Q: What does PET-OMAD-S (machine-learned potential) give for VCuAl [P4/nmm, no. 129] (-1% biaxial strain in the (100) plane)?
A: The volume is 13.0 Å³/atom.

Q: What does r2SCAN give for Mg$_2$Y$_3$Sn [P$\bar{3}$m1, no. 164] (+1.2% biaxial strain in the (0001) plane)?
A: The volume is 27.3 Å³/atom.

Q: What does MEAM (force field) give for TiPd2 [I4/mmm] (at 15 GPa)?
A: The volume is 14.0 Å³/atom.

Q: What does HSE06 give for Mo$_5$Cu$_3$Ni$_2$ [Cm, no. 8] (at 10 GPa)?
A: The volume is 12.9 Å³/atom.

Q: What does SevenNet-0 (machine-learned potential) give for manganese monogermanide (MnGe) [P2$_1$3, no. 198]?
A: The volume is 13.5 Å³/atom.

Task: estimate the PBEsol result for Dy$_2$SbO$_2$ [I4/mmm, no. 139].
Answer: volume 19.0 Å³/atom

Q: What does r2SCAN+D3(BJ) give for Mo2ReSnS8 [Amm2]?
A: The volume is 19.1 Å³/atom.

Task: estimate the PET-OMAD-S (machine-learned potential) result for Cs$_4$HClBr$_2$ [P2/m, no. 10].
Answer: volume 41.5 Å³/atom

Q: What does PET-OMat-S+D3(BJ) (machine-learned potential) give for C$_2$H$_2$N$_4$O$_{12}$ [P2$_1$/c, no. 14] (+1.2% biaxial strain in the (010) plane)?
A: The volume is 12.2 Å³/atom.
Experimentally, unstrained C2H2N4O12 (P21/c) has a volume of 11.43 Å³/atom (173 K, diffraction).

Q: What does PET-MAD-S 1.6 (machine-learned potential) give for CuAg$_3$Cd$_2$Ge$_2$S$_2$Te$_6$ [P1, no. 1] (at 2 GPa)?
A: The volume is 27.6 Å³/atom.

Task: estimate the PBEsol result for Ge$_2$Bi$_2$Te$_5$ [Cm, no. 8].
Answer: volume 31.3 Å³/atom

Task: estimate the PBEsol result for Fe$_4$SnC$_2$Se [P$\bar{6}$m2, no. 187].
Answer: volume 11.4 Å³/atom

Task: estimate the r2SCAN+D3(BJ) result for tellurite (tellurium dioxide) (at 4 GPa).
Answer: volume 13.9 Å³/atom
Experimentally, TeO2 (Pbca) at ambient pressure has a volume of 15.36 Å³/atom (diffraction).

Task: estimate the revTPSS result for Sn4SSeTe2 [Cmmm].
Answer: volume 28.8 Å³/atom

Task: estimate the PBEsol result for FeRuPt$_4$Ni$_4$ [P4mm, no. 99].
Answer: volume 12.8 Å³/atom

Q: What does PBEsol give for MgCd$_2$HgTe$_4$ [P3m1, no. 156] (P3m1 order with 30% unlike pairs)?
A: The volume is 33.9 Å³/atom.